Simulation summary

compound  symmetry  case  functional  remark  enthalpy of formation [eV per atom]  experiment
trigonal Ca₂In₂S₅  P3̄m1, trigonal  two-dimensional crystal, 1L nanosheet  rSCAN  doubtful: it includes the strain energy of another functional's geometry  -1.48  -
In2GaTeSe2  P3m1  -  OFR2  doubtful: it includes the strain energy of another functional's geometry  -0.51  -
orthorhombic TiCo₂Al  Imm2, orthorhombic  -  DFT (LDA)  doubtful: it includes the strain energy of another functional's geometry  -0.50  TiCo2Al (Fm-3m): formation enthalpy -220 kJ/mol, or -0.57 eV/atom (powder, 298 K, high-temperature direct synthesis calorimetry)
orthorhombic Mo₃Ga₃B  Imm2, orthorhombic  -  hybrid DFT (HSE06)  doubtful: it includes the strain energy of another functional's geometry  0.22  -
Ba2SiSSe3  P21/m  -  SevenNet-l3i5 (machine-learned potential)  -  -1.51  -
IrCo2Al4  Cmmm  -  hybrid DFT (HSE06)  -  -0.56  -
orthorhombic Ag₆Cu  Immm, orthorhombic  -  r2SCAN+SOC  doubtful: it includes the strain energy of another functional's geometry  0.05  -
GaAl4P4As  Imm2  -  hybrid DFT (HSE06)  -  -0.67  -
monoclinic Pd₄Au₂Cu₅  C2/m, monoclinic  -  r2SCAN+SOC  doubtful: it includes the strain energy of another functional's geometry  -0.11  -
orthorhombic YGa₄  Imma, orthorhombic  -  DFT-PBEsol  -  -0.47  -
YCo2Ge2  I4/mmm  -  hybrid DFT (HSE06)  doubtful: it includes the strain energy of another functional's geometry  -0.47  -
Sn5Ge4Si7  Pm  -  N12  -  0.17  -